r2SCAN+rVV10 predicts that triclinic ordered GeS0.25Se0.75 (P-1, no. 2) has a crystallographic density D_x of 5.065 g cm⁻³, an average distance from each atom to its closest neighbor of 2.494 Å, a lattice constant a of 5.855 Å, a lattice parameter b of 5.855 Å and a length of lattice vector c of 11.50 Å.

PBEsol gives CeLaZn4 (Imm2) (+1.5% biaxial strain in the (001) plane) a largest local spin magnetic moment μ_spin of 0.372 Bohr magnetons, a strain energy of 2.081 meV/atom and a mean in-plane stress σ_∥ (positive = tensile) of 1.145 GPa.

PBE predicts that trigonal Co3Pd5Ni2 (P3m1, no. 156) has a density of states N(E) averaged over approximately E_F ± 0.2 eV of 1.355 states/eV per atom, a degree of spin polarisation around E_F of -67.84 % and a largest local spin magnetic moment μ_spin of 2.014 Bohr magnetons.

PBEsol predicts that tetragonal ZrWTe8 (P422, no. 89) has a crystallographic density D_x of 7.455 g cm⁻³, an average distance from each atom to its closest neighbor of 2.840 Å, a lattice constant a of 6.481 Å, a length of lattice vector c of 6.873 Å and a mean bond length between the Zr site and its 8 nearest neighbours of 2.944 Å.

CHGNet 0.3.0 (machine-learned potential) gives orthorhombic LiNb2O5 (Pnma, no. 62) a lowest zone-centre optic mode frequency (negative when imaginary) of -172.2 cm^-1.

MS2 predicts that trigonal ordered CrW0.5Mo0.5N2 (P3m1, no. 156) (+1.6% biaxial strain in the (0001) plane) has a density of states N(E) averaged over approximately E_F ± 0.4 eV of 0.625 states/eV per atom.

When CdO (Fm-3m) is measured, the volume is 12.94 Å³/atom (diffraction). PBEsol gives rocksalt CdO a volume per atom of 12.9 Å3/atom.

PBE gives rhombohedral GeSi5C5Sn (R3, no. 146) (+2% biaxial strain in the (0001) plane) an out-of-plane strain normal to (0001) of -0.379 %.

PBE+D3(BJ) predicts that Ag2MgGeS4 (I-4) has a hole conductivity effective mass (directional harmonic mean) of 0.610 m0.

revPBE+D3(BJ) predicts that trigonal MgZnAsI (P3m1, no. 156) (remark: doubtful: it includes the strain energy of another functional's geometry) has an E_form of -0.50 eV atom⁻¹.

r2SCAN gives RuCuAl4 (Cmmm) (-1% biaxial strain in the (100) plane) a density of states N(E) averaged over approximately E_F ± 0.2 eV of 0.292 states/eV per atom, a strain energy of 2.269 meV/atom and a mean in-plane stress σ_∥ (positive = tensile) of -2.714 GPa.

In experiments on unstrained In2O3 (Ia-3), the electron mass is 0.3 m_e (density-of-states). LDA gives corundum-type In2O3 (R-3c) (+3% shear strain between [1-100] and [0001]) an electron band mass of 0.15 m0.